When a freestanding sheet of In2Ga4SeS5 (space group No. 8) (number of layers: 1) is calculated with SevenNet-l3i5+D3(BJ) (machine-learned potential), the energy of cleavage is 0.27 J m-2.
We ran SevenNet-0+D3(BJ) (machine-learned potential) on a neutral Mo vacancy in WMoSe4 (space group P-6m2) (24-atom cell, from the pure elements) and found that its defect formation energy is 3.70 eV.
Experiment gives Cs2SnCl6 (Fm-3m) a = 10.355 Å (powder, diffraction). We ran r²SCAN on vacancy-ordered double perovskite cesium chlorostannate (space group No. 225) and found that its lattice parameter a is 10.46 angstrom, its calculated density is 3.469 g/cm3, its average nearest-neighbor distance ⟨d_NN⟩ is 2.731 angstrom and its smallest interatomic separation is 2.454 angstrom.
When the (11-20) CaZn2AsSb surface (space group No. 156) (4.3 Å thick film) is calculated with GGA-PBEsol, the surface energy γ is 0.55 J m-2.
When Ta substituting for W in WMoN2 (space group Pmc21) (12.5% Ta) is calculated with GGA-PBE, the density of electronic states g(E) within roughly 0.4 eV on either side of the Fermi level is 0.406 states/eV per atom.
When the (100) TiVGeSi3 surface (space group No. 5) (8.3 Å thick film) is calculated with PBE+rVV10L, the calculated band gap E_g is 0.00 eV.
When V_Te⁰ in TaWS3Te (space group No. 156) (24-atom cell, chemical potentials of the pure elements) is calculated with r²SCAN+D3(BJ), the defect formation energy is 2.17 eV.
We ran GGA-PBEsol on ordered Si2.5Ge0.5C (space group No. 111) and found that its calculated density is 3.341 g/cm3, its average nearest-neighbor distance ⟨d_NN⟩ is 2.055 angstrom, its lattice parameter a is 4.829 angstrom, its lattice parameter c is 5.053 angstrom, its mean bond length at the Ge site for 4-fold coordination is 2.311 angstrom and its mean bond length at the C site for 4-fold coordination is 1.976 angstrom.
When NbW2Mo3S6Se6 (space group No. 189) is calculated with MACE-MPA-0 (machine-learned potential) (remark: doubtful: it includes the strain energy of another functional's geometry), the formation energy referenced to the P-6m2 phases of WMoS2Se2 and NbMoS2Se2 is -3.725 meV atom⁻¹.
In experiments on bulk PbS (cubic, Fm-3m), the band gap is 0.41 eV (298 K). When the (110) rock-salt lead monosulfide surface (8.3 Å thick film) is calculated with HSE06@PBE, the calculated band gap E_g is 1.93 eV.
We ran PBE+D3 on beta-trigermanium tetranitride (space group No. 176) and found that its calculated band gap E_g is 1.89 eV.
We ran HSE on V_Si⁰ in ZrSiC2 (space group No. 160) (28-atom simulation cell) and found that its calculated gap between the highest occupied and lowest unoccupied levels is 0.000 eV, its total magnetization of the cell is 2 Bohr magnetons and its maximum atom-resolved spin moment is 0.269 Bohr magnetons.
When a film, in (11-20) orientation, of hafnium metal (roughly 10 Å in thickness, outermost Hf sites occupied by Zr) is calculated with GGA-PBE, the calculated band gap E_g is 0.00 eV.
We ran GGA-PBE on In3PAsSb (space group No. 44) and found that its mean atomic volume is 30.7 Å^3/atom.
When Bi_Se in HfSeTe (space group No. 156) (substituted fraction x = 1/9) is calculated with PET-OMat-S (machine-learned potential) (remark: doubtful: it includes the strain energy of another functional's geometry), the substitution energy E_sub is 2.58 eV.
When ordered Al0.2Sc0.8N (space group No. 87) is calculated with HSE, the calculated smallest valence-to-conduction band gap at the same k-point is 2.268 eV.
We ran GGA-PBEsol on P_C (site 3 of 10) in TiSiC2 (space group No. 8) (substituted fraction x = 1/20) and found that its total magnetization of the cell is 0.995 Bohr magnetons and its maximum atom-resolved spin moment is 0.186 Bohr magnetons.
When ordered W0.5Mo0.5 (space group No. 67) is calculated with LDA, the density of electronic states g(E) within roughly 0.2 eV on either side of the Fermi level is 0.565 states/eV per atom and the average band velocity magnitude at E_F is 7.332 10⁵ m/s.
When the (11-20) surface of hexagonal Y2O2S (space group P-3m1) (3.8 Å film) is calculated with GGA-PBE, the surface energy γ is 1.01 J m-2.
When Ga_Ir in iridium(IV) oxide (space group No. 136) (substituted fraction x = 1/8) is calculated with GGA-PBEsol, the substitution energy E_sub is -2.62 eV.
Measurements on Ge (Fd-3m) find a vacancy formation energy of 2.01 eV (from quenched-in thermal acceptors, quenching and annealing). We ran PET-OMat-S (machine-learned potential) on V_Ge⁰ in 2H-germanium (48-atom cell, chemical potentials of the pure elements) and found that its defect formation energy is 2.43 eV.
When antifluorite disodium selenide is calculated with r²SCAN, the calculated band gap E_g is 2.71 eV.
We ran GGA-PBEsol on a neutral Ti interstitial in ZrTiInC (space group P-6m2) (32-atom cell, from the pure elements) and found that its defect formation energy is 4.00 eV.
When the (010) ordered Cd0.6Zn0.4S0.4Se0.6 surface (space group No. 8) (4.2 Å thick film) is calculated with GGA-PBEsol, the ionization potential is 6.02 eV.
When a film, in (100) orientation, of Li2VAlO4 (thickness t ≈ 10 Å (ordered-cell indices), Co substitution at the outermost V sites) is calculated with HSE03, the maximum atom-resolved spin moment is 2.461 Bohr magnetons.
We ran r²SCAN on the (11-20) InAl2N3 surface (space group No. 156) (8.1 Å thick film) and found that its ionization potential is 5.28 eV.
When the (11-20) CrZnTe2 surface (space group No. 166) (3.9 Å thick film) is calculated with LDA (remark: not the ground state), the total magnetic moment per atom is 1.00 μB/atom.
In the lab, Cd0.8Hg0.2Te (alloy, F-43m) shows a band gap of 1.05 eV (300 K, optical transmission). When ordered Cd0.8Hg0.2Te (space group No. 82) is calculated with PBE0@PBE, the calculated smallest valence-to-conduction band gap at the same k-point is 1.769 eV.
When CuFe2O4 (space group Fd-3m) is calculated with GGA-PBEsol, the density of electronic states g(E) within roughly 0.4 eV on either side of the Fermi level is 0.802 states/eV per atom, the spin polarisation near the Fermi level is -86.74 % and the maximum atom-resolved spin moment is 1.326 Bohr magnetons.
When the (010) ordered RuP0.5As0.5 surface (space group No. 26) (6.5 Å thick film) is calculated with GGA-PBE, the density of electronic states g(E) within roughly 0.2 eV on either side of the Fermi level is 0.600 states/eV per atom.
We ran optB86b-vdW on the (100) B3Sb2As surface (space group No. 44) (5.4 Å thick film) (remark: doubtful: it includes the strain energy of another functional's geometry) and found that its surface energy γ is 1.45 J m-2.
Experimentally, bulk SiO2 (amorphous) has a band gap of 8.9 eV (approximate). We ran GGA-PBE on the (001) alpha-cristobalite silicon(IV) oxide surface (space group No. 92) (7.1 Å thick film) and found that its calculated band gap E_g is 3.59 eV.